DFT results

Calculations on hexagonal Nb2NiAl3 in P63/mmc with PET-OMat-S (machine-learned potential) yield a frequency of the lowest Γ-point optical mode (negative values denote imaginary frequencies) of 130.6 cm-1. With PET-MAD-S 1.6 (machine-learned potential), we obtain for trigonal CaAg2Se2 in P-3m1 a frequency of the lowest Γ-point optical mode (negative values denote imaginary frequencies) of 63.80 cm-1. With PET-OMAD-S (machine-learned potential), we obtain for trigonal Sc3As2S in P-3m1 (+1.2% biaxial strain in the (0001) plane) a frequency of the lowest Γ-point optical mode (negative values denote imaginary frequencies) of 121.0 cm-1. Calculations on monoclinic Sr2Lu2Cu2Se3S3 in Cm (+3% uniaxial strain along [010], other dimensions held) with PBEsol yield a frequency of the lowest Γ-point optical mode (negative values denote imaginary frequencies) of 48.98 cm-1, an ε_∞ (isotropic average) of 7.391 and an isotropically averaged refractive index n(λ → ∞) of 2.719. With r2SCAN, we obtain for chalcopyrite AgInSe2 (+0.5% biaxial strain in the (110) plane) a frequency of the lowest Γ-point optical mode (negative values denote imaginary frequencies) of 25.09 cm-1. With PBEsol, we obtain for tetragonal Sc2NbZn in P4/mmm a frequency of the lowest Γ-point optical mode (negative values denote imaginary frequencies) of 118.0 cm-1. Calculations on orthorhombic LiInSSe in I212121 (+1.5% uniaxial strain along [100]) with r2SCAN yield a frequency of the lowest Γ-point optical mode (negative values denote imaginary frequencies) of 77.31 cm-1, an ε_∞ (isotropic average) of 4.982 and an isotropically averaged refractive index n(λ → ∞) of 2.232. With r2SCAN+D3(BJ), we obtain for tetragonal Ba3Sc2S6 in I4/mmm a frequency of the lowest Γ-point optical mode (negative values denote imaginary frequencies) of 45.34 cm-1, an ε_∞ (isotropic average) of 5.282 and an isotropically averaged refractive index n(λ → ∞) of 2.298. Calculations on orthorhombic In2AlBAs4 in Amm2 with N12 yield a frequency of the lowest Γ-point optical mode (negative values denote imaginary frequencies) of 46.27 cm-1. With PBEsol, we obtain for orthorhombic Ga6AlAsSb6 in Imm2 (-0.5% uniaxial strain along [100]) a frequency of the lowest Γ-point optical mode (negative values denote imaginary frequencies) of 37.87 cm-1. In the lab, unstrained Ge3N4 (Fd-3m) shows a refractive index of 2.4 (Brillouin scattering combined with laser ultrasonics). Calculations on Ge3N4 in P31c (+1.2% uniaxial strain along [11-20]) with r2SCAN yield a frequency of the lowest Γ-point optical mode (negative values denote imaginary frequencies) of 118.0 cm-1, an ε_∞ (isotropic average) of 4.804 and an isotropically averaged refractive index n(λ → ∞) of 2.192. With MACE-MPA-0 (machine-learned potential), we obtain for cubic MgZrIrCo in F-43m (+3% biaxial strain in the (110) plane) a frequency of the lowest Γ-point optical mode (negative values denote imaginary frequencies) of 141.9 cm-1. With MACE-MPA-0 (machine-learned potential), we obtain for tetragonal YCo2Ag in P4/mmm (on the lattice of ScCo2Ag) a frequency of the lowest Γ-point optical mode (negative values denote imaginary frequencies) of 113.0 cm-1. Calculations on cubic PtCu3 in Pm-3m with PBEsol yield a frequency of the lowest Γ-point optical mode (negative values denote imaginary frequencies) of 143.8 cm-1. With PBEsol, we obtain for monoclinic ordered TaGe0.5Si1.5 in C2 a frequency of the lowest Γ-point optical mode (negative values denote imaginary frequencies) of 129.8 cm-1, an e-ph coupling constant of 0.414 and an electron mean free path at 300 K of 7.291 nm. Calculations on PbZnSe2 in R3m with rVV10 yield a frequency of the lowest Γ-point optical mode (negative values denote imaginary frequencies) of 33.85 cm-1. Calculations on Ga2Al3O8 in C2/m (+2% biaxial strain in the (010) plane) with SevenNet-0 (machine-learned potential) yield a frequency of the lowest Γ-point optical mode (negative values denote imaginary frequencies) of 143.0 cm-1. Calculations on hexagonal Sr2PdCuP2 in P-6m2 with MACE-MPA-0 (machine-learned potential) yield a frequency of the lowest Γ-point optical mode (negative values denote imaginary frequencies) of 75.03 cm-1. Calculations on tetragonal ordered Mg0.5Zn0.5Y in P4/mmm with vdW-DF2 yield a frequency of the lowest Γ-point optical mode (negative values denote imaginary frequencies) of 97.05 cm-1. With HSE12, we obtain for tetragonal Ti2ZnGa in I4/mmm a frequency of the lowest Γ-point optical mode (negative values denote imaginary frequencies) of 180.7 cm-1. Calculations on BaAgZn2Ga in Imm2 (at 3 GPa) with PBEsol yield a frequency of the lowest Γ-point optical mode (negative values denote imaginary frequencies) of 36.43 cm-1. With PET-MAD-S 1.6 (machine-learned potential), we obtain for LuTaS4 in C2/c (+1.5% uniaxial strain along [001], other dimensions held) a frequency of the lowest Γ-point optical mode (negative values denote imaginary frequencies) of 67.72 cm-1. Calculations on rhombohedral Hf3S5Se in R3 with optB88-vdW yield a frequency of the lowest Γ-point optical mode (negative values denote imaginary frequencies) of 56.28 cm-1. With SevenNet-l3i5 (machine-learned potential), we obtain for rhombohedral Ta2CoAl3 in R-3m (-0.5% uniaxial strain along [11-20]) a frequency of the lowest Γ-point optical mode (negative values denote imaginary frequencies) of 70.81 cm-1.